rVV10 gives TiMo3S2Se6 in P3m1 an elastic tensor component C33 of 54.61 GPa, an elastic tensor component C44 of 10.40 GPa and a Poisson's ratio νH in the Hill approximation of 0.272.
LDA predicts that Rb2ZnGeTe4 in I-42m has an elastic tensor component C33 of 59.39 GPa, an elastic tensor component C44 of 10.03 GPa, a Poisson's ratio νH in the Hill approximation of 0.276, a longitudinal sound speed in the polycrystalline material of 2.736 km/s, a transverse elastic wave velocity in the polycrystal of 1.521 km/s and a ΘD (elastic) of 159.6 K.
rVV10 gives HfTi2S2Se4 in P3m1 an elastic tensor component C33 of 42.79 GPa, an elastic tensor component C44 of 11.93 GPa and a Poisson's ratio νH in the Hill approximation of 0.243.
PBEsol gives Ga3AlN2P2 in P3m1 an elastic tensor component C33 of 255.7 GPa, an elastic tensor component C44 of 49.92 GPa, a Poisson's ratio νH in the Hill approximation of 0.292, an estimated Vickers hardness (empirical correlation) of 8.112 GPa, a longitudinal sound speed in the polycrystalline material of 6.461 km/s and a transverse elastic wave velocity in the polycrystal of 3.504 km/s.
PBEsol predicts that Zr3BN in R-3 has an elastic tensor component C33 of 279.2 GPa, an elastic tensor component C44 of 76.63 GPa, a Poisson's ratio νH in the Hill approximation of 0.333, a longitudinal sound speed in the polycrystalline material of 6.312 km/s, a transverse elastic wave velocity in the polycrystal of 3.157 km/s and a ΘD (elastic) of 424.5 K.
PBEsol gives BaMg2H6 in P4/mmm an elastic tensor component C33 of 79.25 GPa, an elastic tensor component C44 of 15.69 GPa, a Poisson's ratio νH in the Hill approximation of 0.263, a longitudinal sound speed in the polycrystalline material of 5.243 km/s, a transverse elastic wave velocity in the polycrystal of 2.972 km/s and a ΘD (elastic) of 412.7 K.
PBEsol gives Ni4ZnAl3 in P4/mmm an elastic tensor component C33 of 209.4 GPa, an elastic tensor component C44 of 125.4 GPa, a Poisson's ratio νH in the Hill approximation of 0.323, a longitudinal sound speed in the polycrystalline material of 6.248 km/s, a transverse elastic wave velocity in the polycrystal of 3.197 km/s and a ΘD (elastic) of 470.3 K.
PBEsol predicts that K3Au2Br in P4/mmm has an elastic tensor component C33 of 31.95 GPa, an elastic tensor component C44 of 10.19 GPa, a Poisson's ratio νH in the Hill approximation of 0.258, a longitudinal sound speed in the polycrystalline material of 2.422 km/s, a transverse elastic wave velocity in the polycrystal of 1.382 km/s and a ΘD (elastic) of 147.6 K.
LDA gives CuNb2Sb3 in P-4m2 an elastic tensor component C33 of 257.5 GPa, an elastic tensor component C44 of 88.94 GPa, a Poisson's ratio νH in the Hill approximation of 0.251, a longitudinal sound speed in the polycrystalline material of 5.355 km/s, a transverse elastic wave velocity in the polycrystal of 3.088 km/s and a ΘD (elastic) of 383.2 K.
HSE06 gives KScIn2Br6 in R3 an elastic tensor component C33 of 11.41 GPa, an elastic tensor component C44 of 5.49 GPa, a Poisson's ratio νH in the Hill approximation of 0.378, a longitudinal sound speed in the polycrystalline material of 2.134 km/s, a transverse elastic wave velocity in the polycrystal of 0.944 km/s and a ΘD (elastic) of 94.92 K.
HSE06 gives ScPt2In in P4/mmm an elastic tensor component C33 of 251.4 GPa, an elastic tensor component C44 of 63.75 GPa and a Poisson's ratio νH in the Hill approximation of 0.340.
PBEsol gives Sc3CoAl3Ge2 in P-62m an elastic tensor component C33 of 200.9 GPa, an elastic tensor component C44 of 107.0 GPa, a Poisson's ratio νH in the Hill approximation of 0.192, a longitudinal sound speed in the polycrystalline material of 6.880 km/s, a transverse elastic wave velocity in the polycrystal of 4.248 km/s and a ΘD (elastic) of 548.1 K.
HSE06 predicts that TaNbInC in P-6m2 has an elastic tensor component C33 of 312.6 GPa, an elastic tensor component C44 of 125.4 GPa, a Poisson's ratio νH in the Hill approximation of 0.237, a longitudinal sound speed in the polycrystalline material of 5.655 km/s, a transverse elastic wave velocity in the polycrystal of 3.318 km/s and a ΘD (elastic) of 438.9 K.
PBEsol gives NaInSiO4 in I-4 an elastic tensor component C33 of 59.15 GPa, an elastic tensor component C44 of 27.97 GPa, a Poisson's ratio νH in the Hill approximation of 0.314, a longitudinal sound speed in the polycrystalline material of 4.470 km/s, a transverse elastic wave velocity in the polycrystal of 2.325 km/s and a ΘD (elastic) of 312.8 K.
rVV10 predicts that HfTiPtS6 in P3m1 has an elastic tensor component C33 of 41.35 GPa, an elastic tensor component C44 of 13.62 GPa and a Poisson's ratio νH in the Hill approximation of 0.240.
r²SCAN predicts that EuGe2-type BaSi2 has an elastic tensor component C33 of 83.81 GPa, an elastic tensor component C44 of 51.62 GPa, a Poisson's ratio νH in the Hill approximation of 0.194, a longitudinal sound speed in the polycrystalline material of 5.145 km/s, a transverse elastic wave velocity in the polycrystal of 3.171 km/s and a ΘD (elastic) of 353.9 K. Experimentally, BaSi2 (Pnma) has a longitudinal speed of sound of 4.1 km/s (measured sound velocity) and a Debye temperature of 260 K.
PBEsol gives Ni2AgSn in P63/mmc an elastic tensor component C33 of 234.4 GPa, an elastic tensor component C44 of 34.37 GPa, a Poisson's ratio νH in the Hill approximation of 0.359, a longitudinal sound speed in the polycrystalline material of 4.568 km/s, a transverse elastic wave velocity in the polycrystal of 2.142 km/s and a ΘD (elastic) of 292.0 K.
PBEsol predicts that MgInCu3Ag in R3m has an elastic tensor component C33 of 169.6 GPa, an elastic tensor component C44 of 33.57 GPa, a Poisson's ratio νH in the Hill approximation of 0.343, a longitudinal sound speed in the polycrystalline material of 4.444 km/s, a transverse elastic wave velocity in the polycrystal of 2.173 km/s and a ΘD (elastic) of 293.0 K.
HSE06 predicts that Zr3NiCu2Al3 in P-62m has an elastic tensor component C33 of 187.7 GPa, an elastic tensor component C44 of 111.0 GPa, a Poisson's ratio νH in the Hill approximation of 0.258, a longitudinal sound speed in the polycrystalline material of 6.216 km/s, a transverse elastic wave velocity in the polycrystal of 3.549 km/s and a ΘD (elastic) of 463.0 K.
PBEsol predicts that Pb2Ag2SeTeF2 in P4mm has an elastic tensor component C33 of 68.61 GPa, an elastic tensor component C44 of 27.05 GPa, a Poisson's ratio νH in the Hill approximation of 0.336, a longitudinal sound speed in the polycrystalline material of 3.252 km/s, a transverse elastic wave velocity in the polycrystal of 1.616 km/s and a ΘD (elastic) of 196.8 K.
PBEsol predicts that Ge5C3 in I-42m has an elastic tensor component C33 of 235.8 GPa, an elastic tensor component C44 of 134.2 GPa, a Poisson's ratio νH in the Hill approximation of 0.192, an estimated Vickers hardness (empirical correlation) of 16.17 GPa, a longitudinal sound speed in the polycrystalline material of 6.927 km/s and a transverse elastic wave velocity in the polycrystal of 4.278 km/s.
PBEsol gives ScZrZn6 in P-6m2 an elastic tensor component C33 of 203.4 GPa, an elastic tensor component C44 of 48.46 GPa and a Poisson's ratio νH in the Hill approximation of 0.372.
PBEsol gives VAg3Cu2 in P4/mmm (remark: not the ground state; doubtful) an elastic tensor component C33 of 183.3 GPa, an elastic tensor component C44 of 73.84 GPa, a polarization-averaged intraband plasma energy of 5.066 eV, an intraband plasma energy for polarisation parallel to the basal plane of 5.441 eV, an unscreened plasma frequency along c of 4.215 eV and a (ρλ)_avg over directions of 9.742 10⁻¹⁶ Ω m².
PBEsol predicts that Ge3Si2C in P3m1 has an elastic tensor component C33 of 219.4 GPa, an elastic tensor component C44 of 55.37 GPa, a Poisson's ratio νH in the Hill approximation of 0.241, an estimated Vickers hardness (empirical correlation) of 8.724 GPa, a longitudinal sound speed in the polycrystalline material of 6.221 km/s and a transverse elastic wave velocity in the polycrystal of 3.633 km/s.